First-principles data

compound; space group; system; functional; remark; result; measured
indium monosulfide; No. 186; -; r²SCAN; -; enthalpy of formation -0.4 eV/atom; InS (Pnnm): formation enthalpy -138.1 kJ/mol (298.15 K)
vanadium dioxide(R); -; +2.4% biaxial strain in the (110) plane, other dimensions held; LDA; -; magnetic moment per atom 0.3 Bohr magnetons per atom; -
boron nitride; No. 187; -; LDA; -; V/N 9 A^3/atom; BN (F-43m): volume 5.91 Å³/atom (diffraction)
ordered TiSi0.5Ge0.5; No. 187; -; GGA-PBEsol; without LO-TO splitting; top zone-centre optical mode 409 1/cm; -
InPbTe (indium lead telluride); No. 166; at 6 GPa; LDA; doubtful: it relaxed to a cell whose proportions differ from the given one's by over 8%; DOS near EF (about ±0.2 eV) 0.137 states/eV per atom; -
CdSiMoO6; No. 149; +3.6% uniaxial strain along [1-100]; PET-OMat-S+D3(BJ) (machine-learned potential); -; V/N 12 A^3/atom; -
tungsten trisulfide; No. 130; -; PBE+D3(BJ); -; V/N 23 A^3/atom; -
NiAs-type manganese selenide; -; +1% uniaxial strain along [1-100]; GGA-PBE; -; average transverse strain -0.267 %; -
NaLi2CuO2 (sodium lithium copper oxide); No. 107; -1.5% biaxial strain in the (001) plane; TASK; -; computed band gap 3.5 eV; -
YInN2; P4/nmm; -; r²SCAN; -; conduction-band effective mass 0.32 m0; -
Pd-Cu-Au-Sn compound PdCu2AuSn2; No. 107; -; PET-OMat-S (machine-learned potential); -; "G_Hill 23.85 GPa; Young's modulus (Voigt–Reuss–Hill average) 65.94 GPa; elastic stiffness c11 117.5 GPa; elastic stiffness c12 77.98 GPa; elastic stiffness c13 80.94 GPa; elastic stiffness c33 127.1 GPa"; -
L11 NiCu; -; -; LDA; -; "density of states at the Fermi energy 0.738 states/eV per atom; ⟨vF⟩ 4.037 10⁵ m/s"; -
SrCaSn2O6; P4/mmm; -; WC; -; conduction-band effective mass 0.19 m0; -
La2FeAlO6; R-3; -; PET-OMat-S (machine-learned potential); -; V/N 12 A^3/atom; -
Cu-In-Bi compound Cu4InBi; No. 187; -; GGA-PBEsol; -; enthalpy of formation 0.2 eV/atom; -
zinc sulfide; No. 186; +1.6% biaxial strain in the (0001) plane; GGA-PBEsol; -; "directionally averaged hole effective mass (harmonic mean) 0.379 m0; elastic strain energy 4.273 meV/atom; mean in-plane stress (negative in compression) 2.459 GPa"; unstrained ZnS (phase not stated): hole mass 0.57 m_e (weighted average)
cubic barium zirconate; No. 221; -; r²SCAN; -; V/N 15 A^3/atom; volume 14.73 Å³/atom (diffraction)
SnMoTe4; P-6m2; -; rev-vdW-DF2; -; V/N 28 A^3/atom; -
antiperovskite ZnCo3C; -; -; SCAN; doubtful: it includes the strain energy of another functional's geometry; enthalpy of formation 0.1 eV/atom; -
ordered Ba0.5Sr0.5In3; No. 225; -; r²SCAN; -; enthalpy of formation -0.4 eV/atom; -
AgO4I; No. 121; -1% biaxial strain in the (001) plane; MACE-MPA-0+D3(BJ) (machine-learned potential); "doubtful: it relaxed to a cell whose proportions differ from the given one's by over 8%; without LO-TO splitting"; top zone-centre optical mode 744 1/cm; -
iron(II) selenate; No. 63; -; LDA; not the ground state; "DOS near EF (about ±0.4 eV) 0.473 states/eV per atom; spin polarization near the Fermi level -69.79 %; highest spin moment of any atom 1.639 Bohr magnetons"; -
BiSbSe3; -; two-dimensional crystal; GGA-PBE; -; directionally averaged hole effective mass (harmonic mean) 0.580 m0; -
NaSbO3; P4/mbm; -; GGA-PBEsol; without LO-TO splitting; top zone-centre optical mode 791 1/cm; -